The (001) surface of MgNiTi3SnO10 (P-1) was studied in the study of adsorption in HSE06 (starting from r2SCAN's structures), where its adsorption energy of OH by HSE06 equals 0.94 eV.
Within DFT-r2SCAN, ordered Hf0.5Zr1.5Fe3Al (Cm) is found to have a mean energy of a set of vacancies of 2.41 eV.
Within DFT-r2SCAN, WSi2 (C2/m) is found to have a bulk modulus of 235 GPa. In experiments on WSi2 (I4/mmm), the bulk modulus is 222 GPa.
Within r2SCAN+rVV10, RuCd7As16 (I222) is found to have a density of 5.96 g/cm³, an energy above competing phases of 133 meV/atom and a cohesive energy of 2.75 eV/atom.
Within DFT-r2SCAN, the (132) surface of Ti6InGa2 (C2/m) is found to have a surface energy of 1.74 J/m².
The (10-10) surface of B2AsP (P3m1) was studied in DFT-r2SCAN, where its surface energy equals 1.35 J/m².
Within r2SCAN+rVV10, Tl2Al(BO3)3 (C2/c) is found to have an electron effective mass of 0.56 electron masses.
Hf2AuC (Cmcm) was studied in DFT-r2SCAN, where its volume equals 16.0 Å³ per atom.
Within DFT-r2SCAN, Ba3ZnRu2O9 (P63/mmc) is found to have a shear modulus of 53 GPa and a Young's modulus of 138 GPa.
Cs2BaO2 (R-3m) was studied in r2SCAN+rVV10, where its bulk modulus equals 22 GPa.
Within DFT-PBEsol, ThCu6Ga6 (Immm) is found to have a calculated band gap of 0.00 eV.
Within DFT-r2SCAN, NaBa7Bi3Se3 (R3) is found to have a shear modulus of 14 GPa and a Young's modulus of 37 GPa.
AlB3C3 (P6_322) was studied in DFT-r2SCAN, where its bulk modulus equals 189 GPa.
3R-CuInO2 (ion: O, by: vacancy, directions: 1) was studied in a learned potential (on structures that it relaxed and DFT didn't), where its migration barrier for O by vacancies along the easiest path, by a learned potential equals 0.57 eV.
MgSbTe3 (R3m) was studied in DFT-r2SCAN, where its volume equals 30.4 Å³ per atom.
reidite-type HfSiO4 was studied in HSEsol, where its formation energy equals -3.35 eV per atom. Measurements on HfSiO4 (I41/amd) find a formation enthalpy of -2050 kJ/mol (powder, 298 K, drop solution calorimetry).